{"formula": "MgHf2Ni4Al", "sg": "P-31m", "xc": "r2SCAN meta-GGA", "atomic volume [A^3/atom]": 15}
{"formula": "U2PdC2", "sg": "I4/mmm", "xc": "DFT-LDA", "atomic volume [A^3/atom]": 15}
{"formula": "ordered Cd0.2Mg0.8S0.6Te0.4", "sg": "Imm2", "xc": "DFT (PBEsol)", "atomic volume [A^3/atom]": 27}
{"formula": "GaAl5As6", "sg": "Pmm2", "case": "at 0.5 GPa", "xc": "PET-OMat-S (machine-learned potential)", "atomic volume [A^3/atom]": 23}
{"formula": "SiC", "sg": "P3m1", "expt.": "SiC (R3m): volume 10.34 Å³/atom (diffraction)", "xc": "DFT-LDA", "atomic volume [A^3/atom]": 10}
{"formula": "Li2PbCrO4", "sg": "I-42m", "xc": "HSE06 hybrid DFT", "atomic volume [A^3/atom]": 12}
{"formula": "ordered Ge1.5Si0.5C", "sg": "Cm", "case": "pressurized to 2.5 GPa", "xc": "DFT (PBEsol)", "atomic volume [A^3/atom]": 14}
{"formula": "La2YBiO4Te2", "sg": "Amm2", "xc": "r2SCAN meta-GGA", "atomic volume [A^3/atom]": 21}
{"formula": "Al2GeSe", "sg": "I-42d", "case": "-0.8% biaxial strain in the (001) plane", "xc": "DFT (PBEsol)", "atomic volume [A^3/atom]": 24}
{"formula": "AgInSeTe", "sg": "R3m", "case": "biaxially strained by +2.4% in the (0001) plane", "xc": "MACE-MPA-0 (machine-learned potential)", "atomic volume [A^3/atom]": 33}
{"formula": "Y2Al3Si2", "sg": "C2/m", "expt.": "volume 19.11 Å³/atom (293 K, diffraction)", "xc": "MACE-MPA-0 (machine-learned potential)", "atomic volume [A^3/atom]": 19}
{"formula": "Y2Zn2Cu", "sg": "C2/m", "xc": "DFT-LDA", "atomic volume [A^3/atom]": 19}
{"formula": "ordered In0.6Al0.4As0.2Sb0.8", "sg": "C2", "xc": "MACE-MPA-0+D3(BJ) (machine-learned potential)", "atomic volume [A^3/atom]": 31}
{"formula": "NiWP2", "sg": "P63/mmc", "xc": "DFT-LDA", "atomic volume [A^3/atom]": 13}
{"formula": "Mo6Ni7", "sg": "R-3m", "xc": "DFT (PBEsol)", "atomic volume [A^3/atom]": 12}
{"formula": "BeGePSb", "sg": "Cc", "xc": "HISS", "atomic volume [A^3/atom]": 21}
{"formula": "In6PAs5", "sg": "R3", "xc": "GFN1-xTB (tight binding)", "atomic volume [A^3/atom]": 28}
{"formula": "PbHfO3", "sg": "R3c", "expt.": "PbHfO3 (Pbam): volume 14.12 Å³/atom (diffraction)", "xc": "r2SCAN meta-GGA", "atomic volume [A^3/atom]": 14}
{"formula": "LaY2B6", "sg": "R-3m", "case": "biaxially strained by +2% in the (0001) plane", "xc": "mBEEF", "atomic volume [A^3/atom]": 13}
{"formula": "Nb3MoCu2Al6", "sg": "P3m1", "xc": "SevenNet-0 (machine-learned potential)", "atomic volume [A^3/atom]": 15}
{"formula": "HfNbPtS6", "sg": "P3m1", "case": "biaxially strained by -1.5% in the (0001) plane", "xc": "r²SCAN+D3(BJ)", "atomic volume [A^3/atom]": 20}
{"formula": "TiSHCl", "sg": "R3m", "xc": "HSE06+D3(BJ)", "atomic volume [A^3/atom]": 14}
{"formula": "PdSi", "sg": "C2/m", "expt.": "PdSi (Pnma): volume 14.65 Å³/atom (diffraction)", "xc": "N12", "atomic volume [A^3/atom]": 15}
{"formula": "Cs2HAuCl6", "sg": "I4/mmm", "xc": "PET-OMat-S (machine-learned potential)", "atomic volume [A^3/atom]": 31}
{"formula": "TiTaRe2Mo2", "sg": "Imm2", "case": "pressurized to 20 GPa", "xc": "r2SCAN meta-GGA", "atomic volume [A^3/atom]": 15}
{"formula": "hexagonal C40 TiSi2", "expt.": "TiSi2 (Fddd): volume 14.14 Å³/atom (diffraction)", "xc": "DFT (PBEsol)", "atomic volume [A^3/atom]": 14}
{"formula": "Mn2Ru5RhGa4", "sg": "Cm", "xc": "CHGNet 0.3.0 (machine-learned potential)", "remark": "not the ground state", "atomic volume [A^3/atom]": 14}
{"formula": "BaNdPt4", "sg": "F-43m", "xc": "optPBE-vdW", "atomic volume [A^3/atom]": 21}
{"formula": "ordered Si0.5Ge0.3Sn0.2", "sg": "Cm", "case": "uniaxial strain ε = -0.75% along [001]", "xc": "DFT (PBEsol)", "atomic volume [A^3/atom]": 23}
{"formula": "HfVMo2N4", "sg": "P3m1", "case": "biaxially strained by +0.5% in the (0001) plane", "xc": "SevenNet-0 (machine-learned potential)", "atomic volume [A^3/atom]": 10}
{"formula": "FeRuPtAu5", "sg": "Pmm2", "xc": "SOGGA", "atomic volume [A^3/atom]": 16}
{"formula": "NbWS2Se2", "sg": "Pm", "xc": "rev-vdW-DF2", "atomic volume [A^3/atom]": 20}